First-principles data

Compound & Space group & System & Functional & Remark & Result & experimental value \\
\hline
Hf$_{4}$TaNbSe$_{6}$Te$_{6}$ & P1, triclinic & - & vdW-DF & - & calculated E$_{gap}$ 0.0 eV & - \\
CrCo$_{4}$Ga$_{3}$ & P4/mmm, tetragonal & 16 GPa & r²SCAN & - & magnetization M 0.5 μB per atom & CoCr0.25Ga0.75 (alloy) at ambient pressure: saturation moment per atom = 0.35 μB (0 K, quenched, bulk magnetic measurements) \\
Cd$_{3}$MgS$_{2}$Se$_{2}$ & Cmmm, orthorhombic & ε_[010] = +1%, uniaxial & r²SCAN & - & E(ε) − E(0) 0.568 meV atom⁻¹; uniaxial stress (tension positive) 0.975 GPa & - \\
Mg$_{2}$CoSn & P6$_{3}$/mmc, hexagonal & - & r²SCAN & - & volume 18 Å^3/atom & - \\
SrCuO$_{6}$I & P-31c, trigonal & (0001) biaxial strain, ε$_{∥}$ = -3%, ε$_{⊥}$ = 0 & PBEsol+DMFT & - & maximum PM-phase persistent d-shell moment 1.525 μB; max. d-shell μ$_{inst}$ 1.624 μB & - \\
Mg$_{3}$Cu$_{4}$Ga & I4/mmm, tetragonal & - & r²SCAN & - & formation enthalpy -0.1 eV/atom & - \\
WCl$_{3}$ & Pm-3m, cubic & - & PBEsol+SOC & doubtful: a missing or small moment may come from starting with too little spin, or none & D(E) averaged from about 0.2 eV below to about 0.2 eV above E$_{F}$ 0.926 states/eV per atom & - \\
K$_{2}$NaFeBr$_{6}$ & Fm-3m, cubic & - & PBEsol+SOC & not the ground state & magnetization M 0.5 μB per atom & - \\
MgZrS2 & P63/mmc & on the lattice of MgZrSe2 & r²SCAN & - & nearest-neighbor distance averaged over all atoms 2.719 Å; average distance from the S site to its 6 nearest neighbors 2.730 Å & - \\
LiBSe$_{2}$ & I-42d, tetragonal & ε_[001] = -1.5%, uniaxial & LDA & - & m$_{h}$* (harmonic average over directions) 0.354 m_e; median energy of optical transitions 5.803 eV; E(ε) − E(0) 0.457 meV atom⁻¹; uniaxial stress (tension positive) -0.459 GPa & - \\
Ca$_{3}$YNP$_{2}$ & Immm, orthorhombic & ε_[001] = +1.5%, uniaxial & GW (G0W0 from HSE06) & - & calculated direct gap E$_{g}$,dir 1.979 eV & - \\
Nb$_{4}$Ru$_{2}$NiAl$_{9}$ & P4mm, tetragonal & - & PET-OMat-S (machine-learned potential) & - & lowest zone-centre optic mode frequency (negative when imaginary) 46.39 1/cm & - \\
PtPd$_{5}$As & P4/mmm, tetragonal & biaxial ε$_{∥}$ = +0.75%, (001) plane & TM & - & volume 15 Å^3/atom & - \\
C$_{2}$F$_{4}$ & P2$_{1}$/c, monoclinic & 6 GPa & GW (G0W0 from r2SCAN) & - & calculated direct gap E$_{g}$,dir 9.314 eV & - \\
Cu2CoI4 & Fmm2 & - & r²SCAN & - & volume 31 Å^3/atom & - \\
Na$_{2}$CdBr$_{4}$ & Cmmm, orthorhombic & - & HSE06+BSE & - & lowest direct exciton binding energy 0.810 eV; reflectance at 589 nm 10.89 %; refractive index at 589 nm 1.985 & - \\
TiMnRu$_{2}$ & P4/mmm, tetragonal & - & PBEsol & - & volume 13 Å^3/atom & - \\
C$_{24}$H$_{12}$ & P2$_{1}$/c, monoclinic & 2 GPa & HSE06+D3(BJ) & without LO-TO splitting & highest Γ-point phonon frequency 3270 1/cm & - \\
URe$_{2}$ & Cmcm, orthorhombic & - & r²SCAN & - & a-axis lattice constant 5.841 Å; unit cell dimension b 8.899 Å; c-axis length 8.255 Å; crystal density 18.90 g cm⁻³; nearest-neighbor distance averaged over all atoms 2.611 Å; shortest center-to-vertex distance in the U coordination polyhedron 2.698 Å & a = 5.6, b = 9.18, c = 8.46 Å (diffraction, on the paper's own axes) \\
Ta$_{5}$Pt & C2/m, monoclinic & - & r²SCAN & - & volume 17 Å^3/atom & - \\
Zr$_{2}$PtPdGa$_{2}$ & P-6m2, hexagonal & - & optB88-vdW & - & calculated E$_{gap}$ 0.0 eV & - \\
Cd$_{2}$Be$_{3}$S$_{5}$ & I-4m2, tetragonal & - & HSE06 & - & formation enthalpy -0.9 eV/atom & - \\
zinc blende Si$_{0.5}$Ge$_{0.5}$ & - & -3.6% [001] uniaxial strain, lateral dimensions fixed & PBEsol & - & calculated E$_{gap}$ 0.0 eV & Si0.5Ge0.5 (alloy, amorphous): optical gap = 1.45 eV (film, hydrogenated a-Si,Ge:H, about 50 at.% Ge, glow discharge, Tauc plot) \\
LaGa$_{2}$ & Fd-3m, cubic & - & PBEsol & - & bulk modulus K 74 GPa & - \\
Ti$_{5}$Si & Cmmm, orthorhombic & - & HSE06 & - & shear modulus (VRH average) 78.89 GPa; VRH-averaged elastic modulus E 198.4 GPa; Hill-averaged Poisson ratio 0.257; polycrystalline longitudinal sound velocity 7.238 km s⁻¹; isotropic aggregate V$_{S}$ 4.137 km s⁻¹; Θ$_{D}$ (elastic) 542.5 K & - \\
Cu$_{2}$HgSiSSe$_{3}$ & Cm, monoclinic & - & PBEsol & - & volume 21 Å^3/atom & - \\
β-RbCuC$_{2}$ & - & - & r²SCAN & - & elastic modulus C$_{33}$ 314.9 GPa; elastic modulus C$_{44}$ 1.73 GPa; Hill-averaged Poisson ratio 0.295 & - \\
AlB$_{3}$N$_{2}$P$_{2}$ & - & ultrathin sheet & PBEsol & - & E$_{vac}$ − E$_{CBM}$ 3.7 eV & - \\
In2Se5 & Cc & -1% uniaxial strain along [100] & rev-vdW-DF2 & - & m$_{e}$* 0.22 m_e & - \\
NbNi4Al & F-43m & - & PET-OMat-S (machine-learned potential) & - & shear modulus (VRH average) 75.58 GPa; VRH-averaged elastic modulus E 201.0 GPa; elastic modulus C$_{11}$ 265.9 GPa; elastic modulus C$_{12}$ 161.9 GPa; elastic modulus C$_{44}$ 97.14 GPa; Hill-averaged Poisson ratio 0.330 & - \\
CoFe$_{7}$B$_{4}$ & Amm2, orthorhombic & - & PET-OMat-S (machine-learned potential) & - & lowest zone-centre optic mode frequency (negative when imaginary) 124.2 1/cm & - \\
Hf4MnCu & P4/mmm & +0.5% uniaxial strain along [100] & PBEsol & - & magnetization M 0.1 μB per atom & - \\